Computed values

* BaMnRhP2 (space group I-4m2): PBEsol wavenumber of the lowest-lying optical phonon at the Brillouin zone centre (negative if imaginary) 89.42 cm⁻¹
* Ca2Si (space group Fm-3m): HSE06 theoretical VBM–CBM gap 1.07 eV [experimental value: Ca2Si (Pnma): band gap 0.9 eV (298 K, from conductivity slope or optical absorption edge, not stated which)]
* GeS<sub>2</sub> (space group #36): LDA average volume per atom 18.5 Å^3/atom [experimental value: GeS2 (I-42d): volume 22.88 Å³/atom (diffraction)]
* WMoC (space group P-3m1): PBEsol (remark: without LO-TO splitting) ω<sub>max</sub>(Γ) 639 cm⁻¹
* SrCo2In2 (space group I4/mmm), on the lattice of SrIr2In2: AM05 magnetic moment 0.37 μB/atom
* bcc V, +0.75% uniaxial strain along [111]: r²SCAN (remark: doubtful) electron-phonon resistivity at 300 K 31.3 μΩ cm [experimental value: unstrained V (bcc, Im-3m): resistivity 20 μΩ cm (300 K)]
* Ti<sub>3</sub>Cd (space group #194): HSE03 theoretical VBM–CBM gap 0.00 eV
* AlLa<sub>2</sub> (space group #123): r²SCAN near-Fermi-level density of states (DOS, window half-width ≈ 0.2 eV) 0.931 states/eV per atom, isotropically averaged Drude plasma energy 3.121 eV, ab-plane unscreened plasma frequency 3.284 eV, intraband plasma frequency ω<sub>p</sub> (E ∥ c) 2.766 eV, directionally averaged resistivity–mean free path product 20.39 10⁻¹⁶ Ω m², ρλ perpendicular to the c-axis 19.03 10⁻¹⁶ Ω m²
* LaYSeTe (space group R3m): PBEsol C13 62.24 GPa, C33 95.05 GPa, C44 57.42 GPa, isotropically averaged Drude plasma energy 3.231 eV, ab-plane unscreened plasma frequency 3.676 eV, intraband plasma frequency ω<sub>p</sub> (E ∥ c) 2.070 eV
* CoNi7 (space group Cmmm): MACE-MPA-0 (machine-learned potential) E<sub>form</sub> 0.00 eV atom⁻¹
* AgMn2AlO4 (space group I-42m): mBEEF (remark: not the ground state) E<sub>form</sub> -2.01 eV atom⁻¹
* TaRhPt (space group #194), on the lattice of TaRhCo: HSE06 theoretical VBM–CBM gap 0.00 eV
* Sr<sub>2</sub>CuO<sub>3</sub> (space group #71): HSE06 (remark: without LO-TO splitting) ω<sub>max</sub>(Γ) 518 cm⁻¹
* MgY<sub>2</sub>Te<sub>4</sub> (space group #166): PET-MAD-S 1.6+D3(BJ) (machine-learned potential) shear modulus (VRH average) 17.48 GPa, aggregate Young's modulus Y (VRH) 43.57 GPa, C11 69.60 GPa, C12 17.00 GPa, C13 13.56 GPa, C33 39.70 GPa
* MgInSc<sub>2</sub>Ni (space group #63): MACE-MPA-0 (machine-learned potential) (remark: doubtful: the cell and its end members may not have kept one structure) energy relative to the composition-weighted average of Mg<sub>2</sub>Sc<sub>2</sub>Ni and In<sub>2</sub>Sc<sub>2</sub>Ni in their I4/mmm forms -55.52 meV per atom
* CaZrN2 (space group R-3m): ωB97X theoretical VBM–CBM gap 5.87 eV
* Pb2CdSnSe4 (space group R3m), +0.8% uniaxial strain along [0001]: r²SCAN wavenumber of the lowest-lying optical phonon at the Brillouin zone centre (negative if imaginary) 29.50 cm⁻¹
* Ga<sub>3</sub>AlAs<sub>2</sub>Bi<sub>2</sub> (space group #35): WC (remark: doubtful: it includes the strain energy of another functional's geometry) E<sub>form</sub> -0.09 eV atom⁻¹
* InGa<sub>5</sub>N<sub>4</sub>As<sub>2</sub> (space group #1): PET-OMat-S (machine-learned potential) wavenumber of the lowest-lying optical phonon at the Brillouin zone centre (negative if imaginary) 71.13 cm⁻¹
* InAlB<sub>2</sub>P<sub>4</sub> (space group #25), at 10 GPa: PBEsol average volume per atom 15.3 Å^3/atom
* K<sub>2</sub>NaNbSe<sub>4</sub> (space group #121): LDA conduction-band effective mass 0.73 m₀
* KRbH<sub>2</sub>F<sub>4</sub> (space group #97): LDA E<sub>form</sub> -2.50 eV atom⁻¹
* LaCuSi (space group P63/mmc): r²SCAN near-Fermi-level density of states (DOS, window half-width ≈ 0.2 eV) 0.399 states/eV per atom
* InMnGaF6 (space group P312), +1.5% biaxial strain in the (0001) plane: mTASK maximum atom-resolved spin moment 4.748 μB
* GaB<sub>3</sub>As<sub>3</sub>Sb (space group #8): PET-OMat-S (machine-learned potential) (remark: without LO-TO splitting) ω<sub>max</sub>(Γ) 610 cm⁻¹
* In<sub>3</sub>Ga<sub>2</sub>N<sub>4</sub>As (space group #160): r2SCAN+SOC average volume per atom 16.0 Å^3/atom
* BiAsSe (space group C2/m), at 0.5 GPa: r2SCAN+D3(BJ) (remark: without LO-TO splitting) ω<sub>max</sub>(Γ) 223 cm⁻¹
* beta-GaS (space group P63/mmc), +2.25% uniaxial strain along [0001], other dimensions held: AK13 theoretical VBM–CBM gap 2.95 eV [experimental value: unstrained GaS (P63/mmc): band gap 2.4 eV (approximate)]
* Hf4RuAl (space group I422): rVV10 average volume per atom 20.0 Å^3/atom
* ordered PbSe<sub>0.5</sub>Te<sub>0.5</sub> (space group #25), +0.8% uniaxial strain along [010]: PBEsol (remark: without LO-TO splitting) ω<sub>max</sub>(Γ) 85 cm⁻¹
* TiAg<sub>5</sub> (space group #189): PBEsol electron-phonon resistivity at 300 K 23.8 μΩ cm
* Ba<sub>2</sub>ScAsO<sub>6</sub> (space group #225): r²SCAN average volume per atom 12.8 Å^3/atom